Calculated properties

Compound  Symmetry  Method  Calculated band gap [eV]  experiment
LaRh₄B₄  P4₂/n  r²SCAN  0.0  -
Tl2TiO3  Cmcm  HSE06  1.5  -
Ba₂OTe  P4/nmm  HSE06  2.6  optical gap 3.0 eV (approximate value)
Ca3O2(OH)2  R-3m  HSE06  5.9  -
IrIn2  Fddd  r²SCAN  0.0  -
K5Ir4Zn2As6  I4/mmm  r2SCAN+rVV10  0.0  -
zinc blende gallium(III) antimonide  -  r2SCAN+rVV10  0.5  band gap 0.7 eV (zincblende, 300 K)
RbBr2F  P4/nmm  DD-r2SCANH with spin-orbit coupling  4.5  -
CaRuSiH  P4/nmm  HSE06  0.0  -
PtZrS₄  P3̄m1  r2SCAN+rVV10  0.7  -
Mg₃TeO₆ (magnesium orthotellurate)  R3  HSE06  5.1  -
Ca₃(BO₃)₂ (tricalcium borate)  R3̄c  DD-r2SCANH  8.6  -